DFT results

Formula, Space group, Case, Method, Remark, Calculated minimum direct energy gap [eV], measured
rutile ZnF2, -, uniaxial [001] strain of +3%, GW (G0W0 from PBE), -, 6.865, unstrained ZnF2 (P42/mnm): band gap 7.0 eV
AlB3N4, No. 187, pressure: 8 GPa, LDA, -, 3.451, -
YAl4BN6, No. 156, -, GW (G0W0 from PBE), -, 3.827, -
rock salt GeTe, -, -, B3LYP, "doubtful: the step to a band edge, which was taken from another method's bands, may not hold here", 0.943, -
tetragonal SrZrO3, -, uniaxial [001] strain of -1.6%, PBEsol, -, 3.684, -
argutite (GeO2), -, uniaxial [110] strain of +1.5%, PBEsol, -, 1.097, "unstrained GeO2 (rutile, P42/mnm): band gap 4.68 eV (10 K, optical absorption)"
GeBiSbTe4, -, 2D sheet, HSE06, -, 0.793, -
Ga8TeSe7, No. 156, -, HSE06@PBE, -, 1.195, -